Simulation summary

Task: estimate the B1WC result for Al3Ga5Sb4As4 (space group Amm2) (uniaxial strain ε = +1.5% along [100]).
Answer: calculated VBM–CBM gap 0.9 eV

Task: estimate the GGA-PBEsol result for RaNa4P2 (space group R-3m) (remark: doubtful).
Answer: mean high-frequency relative permittivity 8.784 and n_∞ (orientational average) 2.964

Q: What does r²SCAN+D3(BJ) give for Ta4Ti4Se3S (space group I4mm)?
A: The lowest ω_opt(Γ) (< 0 if imaginary) is 76.53 cm^-1.

Task: estimate the r²SCAN result for HfPdIn (space group P63/mmc).
Answer: cell volume per atom 19 Å^3/atom

Q: What does GGA-PBEsol give for NaC (space group Immm)?
A: The cell volume per atom is 18 Å^3/atom.
As measured, it has a volume of 18.05 Å³/atom (diffraction).

Q: What does PET-OMat-S (machine-learned potential) give for LiTaRuPb (space group F-43m) (remark: without LO-TO splitting)?
A: The highest optical phonon frequency at Γ is 379 cm^-1.

Q: What does r²SCAN give for Al2In3P2As3 (space group R3m) (ε_biax = -0.5% in the (0001) plane) (remark: without LO-TO splitting)?
A: The highest optical phonon frequency at Γ is 436 cm^-1.

Task: estimate the GGA-PBEsol result for InAl3P4 (space group Pm).
Answer: unit-cell parameter a 6.455 Å, b 3.930 Å, unit-cell parameter c 6.804 Å, ρ_calc 3.075 g cm⁻³, average nearest-neighbor distance 2.382 Å and ∠(a, c) of the conventional cell 90.06 deg

Q: What does revPBE0+SOC give for Ga2PSb (space group R3m) (ε_biax = +2.4% in the (0001) plane, all other strains zero)?
A: The calculated minimum direct energy gap is 0.517 eV, the energy relative to the unstrained structure is 13.44 meV atom⁻¹ and the average in-plane normal stress (+ tensile, − compressive) is 3.424 GPa.

Task: estimate the LDA result for SnNiIn (space group P4/nmm).
Answer: density of states within about 0.2 eV of the Fermi energy 0.413 states/eV per atom

Q: What does optPBE-vdW give for SnLa2MgO6 (space group R-3) (uniaxial strain ε = +2.4% along [0001])?
A: The lowest ω_opt(Γ) (< 0 if imaginary) is -52.35 cm^-1.

Task: estimate the GGA-PBEsol result for Ca4Bi2O (space group I4/mmm) (+3% shear strain between [100] and [001]).
Answer: calculated minimum direct energy gap 1.028 eV

Task: estimate the HSE result for MoSTe (space group C2/m).
Answer: calculated VBM–CBM gap 0.0 eV

Task: estimate the ωB97X result for Ge6SeS5 (space group Cm) (remark: doubtful: it includes the strain energy of another functional's geometry).
Answer: E_mix (ref. GeSe and GeS, both R-3m) 1.296 meV atom⁻¹

Q: What does PET-OMat-S (machine-learned potential) give for ReSTe (space group F-43m)?
A: The cell volume per atom is 22 Å^3/atom.
In experiments on it, the volume is 21.11 Å³/atom (296 K, diffraction).

Q: What does PET-OMAD-S (machine-learned potential) give for Al2InP2Sb (space group Imm2)?
A: The Debye temperature (elastic) is 313.4 K.